DFT-HSE06 run on RhSbO4 (Cmmm) finished: V/N = 11.0 Å3/atom
DFT-r2SCAN run on LaCo2B2 (I4/mmm), -1% biaxial strain in the (001) plane (remark: without LO-TO splitting) finished: highest phonon wavenumber at q = 0 (without LO–TO splitting) = 619 1/cm
DFT-HSE06 run on InAl3Sb2As2 (Amm2) finished: computed energy band gap = 0.95 eV
DFT-PBEsol run on Hg2CdTe3 (Imm2) finished: V/N = 34.4 Å3/atom
DFT-HSE06 run on Ta2TiSiC4 (P3m1) finished: V/N = 12.8 Å3/atom
HSE03 run on HfMoSi2C4 (P3m1) finished: lowest optical-branch frequency at the BZ center (negative for an imaginary mode) = 40.25 1/cm
PET-MAD-S 1.6 (machine-learned potential) run on zircon-type LuVO4 (I41/amd), -1% uniaxial strain along [110] finished: elastic strain energy = 0.266 meV/atom, σ (uniaxial, tension positive) = -0.682 GPa
vdW-DF3-opt2 run on Co2NbSi2 (I4/mmm) finished: electronic DOS in a window of about ±0.2 eV centered on the Fermi energy = 0.516 states/eV per atom
DFT (LDA) run on Sr2NiAl2Ga (P-6m2), with the lattice vectors of Sr2PdAl2Ga finished: electronic DOS in a window of about ±0.2 eV centered on the Fermi energy = 0.722 states/eV per atom
DFT-PBEsol run on SnGe6Si (R3m) finished: ΔEf = 0.04 eV per atom
DFT-HSE06 run on Mg2ZrPt4Ge (P4/mmm) finished: lowest optical-branch frequency at the BZ center (negative for an imaginary mode) = 24.54 1/cm
DFT-HSE06 run on Pb3Zn2Se2Te3 (R3m) finished: effective mass of electrons = 0.47 m_e
PET-OMat-S+D3(BJ) (machine-learned potential) run on Ba3HfZrTiO9 (P3m1) finished: V/N = 14.1 Å3/atom
PET-OMAD-S (machine-learned potential) run on In2SbTe (P4/mmm) (remark: without LO-TO splitting) finished: highest phonon wavenumber at q = 0 (without LO–TO splitting) = 132 1/cm
DFT-PBEsol run on Na2TlPO4 (I-42m) (remark: doubtful) finished: directionally averaged hole effective mass (harmonic mean) = 0.868 m_e
PET-MAD-S 1.6+D3(BJ) (machine-learned potential) run on InGeO3 (P-31m) finished: lowest optical-branch frequency at the BZ center (negative for an imaginary mode) = 83.95 1/cm, lattice thermal conductivity (κxx + κyy + κzz)/3 at 300 K = 20.47 W/m·K, κL perpendicular to c at 300 K = 23.18 W/m·K, c-axis lattice thermal conductivity at 300 K = 15.06 W/m·K, mean κ_lat of the monoisotopic crystal at T = 300 K = 20.70 W/m·K
PET-MAD-S 1.6+D3(BJ) (machine-learned potential) run on MgZnSi2Sb3P (P1), -1.6% uniaxial strain along [001] finished: lowest optical-branch frequency at the BZ center (negative for an imaginary mode) = 59.34 1/cm
PET-OMAD-S (machine-learned potential) run on Ge2Si3C3 (P3m1), +1.5% [11-20]/[1-100] shear strain finished: lowest optical-branch frequency at the BZ center (negative for an imaginary mode) = 97.22 1/cm
r²SCAN+D3(BJ)-ATM run on TiRhCu (C2/c) finished: ΔEf = -0.50 eV per atom
DFT-r2SCAN run on NaAuZn2Sn (I4mm), with the lattice vectors of SrAuZn2Sn finished: lowest optical-branch frequency at the BZ center (negative for an imaginary mode) = 22.53 1/cm
vdW-DF2 run on La4NiIn3 (Pmm2) finished: ΔEf = -0.39 eV per atom
DD-RSH-CAM run on Ba4SrTe5 (I4/mmm) finished: computed energy band gap = 2.71 eV
optB86b-vdW run on Ba2RuZnO6 (Fm-3m) (remark: not the ground state) finished: electronic DOS in a window of about ±0.2 eV centered on the Fermi energy = 0.525 states/eV per atom, spin polarization around the Fermi energy = 88.72 %, maximum local spin moment = 1.209 Bohr magnetons
DFT-r2SCAN run on copper indium ditelluride (Pmn2_1) finished: V/N = 30.5 Å3/atom [experiment: CuInTe2 (I-42d): volume 29.33 Å³/atom (diffraction)]